{"compound": "Cd₃Hg₅S₆Se₂", "space_group": "P3m1", "method": "DFT-HSE06", "calculated lowest direct bandgap [eV]": 0.436}
{"compound": "Al₂InN₄Sc", "space_group": "R-3m", "method": "DFT-HSE06", "calculated band gap Eg [eV]": 2.70}
{"compound": "Ba₂O₄PbSr", "space_group": "P4/mmm", "method": "DFT (LDA)", "Debye temperature from elastic constants [K]": 338.7}
{"compound": "Ru₂TiV", "space_group": "P4/mmm", "method": "DFT-r2SCAN", "incompressibility [GPa]": 251}
{"compound": "Ag₂SbSn", "space_group": "Fm-3m", "method": "DFT-HSE06", "formation energy [eV atom⁻¹]": 0.15}
{"compound": "BeCd₃Se₄", "space_group": "I-42m", "method": "DFT-r2SCAN", "calculated lowest direct bandgap [eV]": 1.583}
{"compound": "GaMgNiRu", "space_group": "F-43m", "system": "same cell size and shape as RuNiZnGa", "method": "PET-OMat-S (machine-learned potential)", "remark": "without LO-TO splitting", "highest phonon wavenumber at q = 0 (without LO–TO splitting) [cm^-1]": 350}
{"compound": "O₈PVY₂", "space_group": "I-4m2", "method": "DFT-PBEsol", "V/N [Å³/atom]": 12.5}
{"compound": "AsBeCs", "space_group": "C2/m", "method": "DFT-r2SCAN", "static k value": 9.5}
{"compound": "Hf₂LaNaO₆", "space_group": "R3", "method": "MS1", "calculated lowest direct bandgap [eV]": 4.688}
{"compound": "TaTi₅", "space_group": "P-1", "method": "EAM (force field)", "Voigt–Reuss–Hill shear modulus [GPa]": 34.63, "Hill-averaged Young's modulus [GPa]": 94.73, "Poisson's ratio (Hill)": 0.368, "vL (polycrystal) [km s⁻¹]": 5.042, "shear sound speed (polycrystalline) [km s⁻¹]": 2.306, "Debye temperature from elastic constants [K]": 296.0}
{"compound": "Ag₃Pd₃Sn₂", "space_group": "P-6m2", "method": "DFT-r2SCAN", "ρph(300 K) in the ab plane [uOhm cm]": 20.53, "phonon-limited electrical resistivity ρc at 300 K [uOhm cm]": 11.33, "electron-phonon mass enhancement parameter λ": 0.379, "electronic MFP λe (T = 300 K) [nm]": 8.105}
{"compound": "MgPd₂Pt", "space_group": "P4/mmm", "method": "HSE12s", "calculated band gap Eg [eV]": 0.00}
{"compound": "GdScO2", "space_group": "R-3m", "system": "at 12 GPa", "method": "DFT-HSE06", "largest atomic spin magnetic moment [Bohr magnetons]": 6.837}
{"compound": "Cl₂HgMn", "space_group": "C2/m", "method": "DFT-PBEsol", "largest atomic spin magnetic moment [Bohr magnetons]": 4.393}
{"compound": "NbO₆Pb₂Zr", "space_group": "R3m", "method": "DFT-PBEsol", "DOS near EF (about ±0.2 eV) [states/eV per atom]": 0.397}
{"compound": "O₆PRa₂Y", "space_group": "Fm-3m", "method": "DFT-PBEsol", "remark": "doubtful", "orientationally averaged effective hole mass (harmonic average) [mₑ]": 2.230}
{"compound": "AgSbSn", "space_group": "P4/nmm", "method": "PBEsol+D3(BJ)", "remark": "doubtful: it includes the strain energy of another functional's geometry", "formation energy [eV atom⁻¹]": 0.09}
{"compound": "TaPtGa", "space_group": "F-43m", "method": "vdW-DF3-opt1", "lowest Γ-point phonon frequency excluding acoustic modes (imaginary reported as negative) [cm^-1]": 170.9}
{"compound": "ordered Sr₀.₂₅Ca₀.₇₅F₂", "space_group": "Pm-3m", "method": "GW (G0W0 from r2SCAN)", "calculated band gap Eg [eV]": 10.62}
{"compound": "hafnium disilicide", "space_group": "P6₂22", "expt.": "HfSi2 (Cmcm): volume = 16.23 Å³/atom (diffraction)", "method": "rMS-RPBEl", "V/N [Å³/atom]": 16.0}
{"compound": "SrCaAu2", "space_group": "Fm-3m", "method": "DFT-PBEsol", "formation energy [eV atom⁻¹]": -0.69}
{"compound": "B₄GaN₃P₂", "space_group": "Imm2", "method": "GFN1-xTB (tight binding)", "electron band mass [mₑ]": 0.63}
{"compound": "HfZrSbN", "space_group": "P-6m2", "method": "DFT-HSE06", "calculated band gap Eg [eV]": 0.00}
{"compound": "LiLu2RuO6", "space_group": "P21/c", "system": "on the lattice of LiLa2RuO6", "method": "DFT-PBEsol", "total magnetic moment per atom [μB/atom]": 0.30}
{"compound": "Ni₂Ti", "space_group": "Cmcm", "system": "uniaxial [010] strain of +2%", "method": "vdW-DF3-opt2", "remark": "doubtful: the average over energy may be far from the value at the Fermi level itself, and can even change the other way", "DOS near EF (about ±0.2 eV) [states/eV per atom]": 0.888}
{"compound": "CaIn₄MgO₈", "space_group": "Pm", "method": "PBEsol+D3(BJ)", "remark": "doubtful: it relaxed to a cell whose proportions differ from the given one's by over 8%", "electron band mass [mₑ]": 0.27}
{"compound": "CuAg8", "space_group": "I4/mmm", "method": "DFT-HSE06", "formation energy [eV atom⁻¹]": 0.03}
{"compound": "CoGe₃Ni₂", "space_group": "P4/mmm", "method": "DFT-HSE06", "remark": "without LO-TO splitting", "highest phonon wavenumber at q = 0 (without LO–TO splitting) [cm^-1]": 216}
{"compound": "Ge₂Pb₃Si₃", "space_group": "Pmm2", "method": "DFT-HSE06", "V/N [Å³/atom]": 27.7}
{"compound": "RuTi", "space_group": "Cmmm", "method": "DFT-PBEsol", "electron-phonon mass enhancement parameter λ": 0.496, "electronic MFP λe (T = 300 K) [nm]": 6.378}
{"compound": "CoN", "space_group": "F-43m", "method": "DFT-PBEsol", "incompressibility [GPa]": 279}